Calculated properties

r2SCAN meta-GGA predicts that Ta2CoCu in I4/mmm has an enthalpy of formation of 0.1 eV atom⁻¹. r2SCAN+D3(BJ) gives TlBiS in C2/m an enthalpy of formation of -0.2 eV atom⁻¹. r2SCAN meta-GGA predicts that Hf2PdSi2 in C2/m has an enthalpy of formation of -0.9 eV atom⁻¹. GGA-PBEsol gives HgZn6S7 in R3m an enthalpy of formation of -0.7 eV atom⁻¹. GGA-PBEsol gives ordered CuBTe0.25S0.25Se1.5 in P1 an enthalpy of formation of -0.1 eV atom⁻¹. GGA-PBEsol predicts that HfMo2Se2Te4 in P3m1 (remark: doubtful: it includes the strain energy of another functional's geometry) has an enthalpy of formation of -0.5 eV atom⁻¹. GGA-PBEsol predicts that a sheet of WMoS4 has an enthalpy of formation of -1.0 eV atom⁻¹. GGA-PBEsol predicts that PbZn2SeTe2 in P3m1 has an enthalpy of formation of -0.3 eV atom⁻¹. MACE-MPA-0 (machine-learned potential) predicts that In2Sc3Ga2N7 in I4mm has an enthalpy of formation of -0.7 eV atom⁻¹. mBEEF gives LaZnSb in P63/mmc (remark: doubtful: it includes the strain energy of another functional's geometry) an enthalpy of formation of -0.8 eV atom⁻¹. r2SCAN meta-GGA predicts that Zr3Pd4P4 in I-42m has an enthalpy of formation of -0.9 eV atom⁻¹. DFT-LDA gives Na2GaH5 in P4/mmm an enthalpy of formation of -0.2 eV atom⁻¹. SCAN gives PdNi3B2 in Fmm2 (remark: doubtful: it includes the strain energy of another functional's geometry) an enthalpy of formation of -0.2 eV atom⁻¹. WC predicts that Sc2MnCuSn4 in Amm2 (remark: doubtful: it includes the strain energy of another functional's geometry) has an enthalpy of formation of -0.3 eV atom⁻¹. MS1 gives sillenite-type Bi12TiO20 (remark: doubtful: it includes the strain energy of another functional's geometry) an enthalpy of formation of -1.3 eV atom⁻¹. r2SCAN meta-GGA predicts that EuAgAl3 in I4mm has an enthalpy of formation of -0.4 eV atom⁻¹. SCAN predicts that ε-Ti2N in P42/mnm has an enthalpy of formation of -1.5 eV atom⁻¹. Experiment gives it a formation enthalpy of -397.4 kJ/mol (handbook value quoted as experimental). LAK predicts that Au3Ni4 in C2/m (remark: doubtful: it includes the strain energy of another functional's geometry) has an enthalpy of formation of 0.2 eV atom⁻¹. PET-MAD-S 1.6 (machine-learned potential) gives Ta4B3P in R-3m an enthalpy of formation of -0.7 eV atom⁻¹. GGA-PBEsol predicts that ZnInPSe in R3m has an enthalpy of formation of -0.4 eV atom⁻¹. rVV10 gives GeSi8C in R3m (remark: doubtful: it includes the strain energy of another functional's geometry) an enthalpy of formation of 0.2 eV atom⁻¹. PET-OMat-S (machine-learned potential) gives TiWCo6 in Fm-3m an enthalpy of formation of -0.2 eV atom⁻¹. r2SCAN meta-GGA predicts that VBr2Cl in Ama2 (remark: doubtful: it includes the strain energy of another functional's geometry) has an enthalpy of formation of -1.4 eV atom⁻¹. BEEF-vdW predicts that WCo3 in R-3m (remark: doubtful: it includes the strain energy of another functional's geometry) has an enthalpy of formation of 0.0 eV atom⁻¹. PET-OMat-S (machine-learned potential) gives GeSi4C7 in Amm2 (remark: doubtful: it includes the strain energy of another functional's geometry) an enthalpy of formation of 0.9 eV atom⁻¹. GGA-PBEsol gives C10H8Cl2AuI2N2 in P-1 (remark: doubtful: it includes the strain energy of another functional's geometry) an enthalpy of formation of 0.0 eV atom⁻¹. OFR2 predicts that La2NiCu in P21/m (remark: doubtful: it includes the strain energy of another functional's geometry) has an enthalpy of formation of -0.2 eV atom⁻¹. r2SCAN meta-GGA predicts that MgHgSe2 in I-42d has an enthalpy of formation of -0.8 eV atom⁻¹. r2SCAN+rVV10 gives Ti2GaN in R-3m an enthalpy of formation of -1.3 eV atom⁻¹. GGA-PBEsol gives Ta2W2Co in I4/mmm (remark: not the ground state) an enthalpy of formation of -0.1 eV atom⁻¹. r2SCAN meta-GGA gives Cs2NaNbOBr5 in I4mm an enthalpy of formation of -1.9 eV atom⁻¹. HSE06 hybrid DFT gives RaHg2P2 in P-3m1 (remark: doubtful: it includes the strain energy of another functional's geometry) an enthalpy of formation of -0.4 eV atom⁻¹.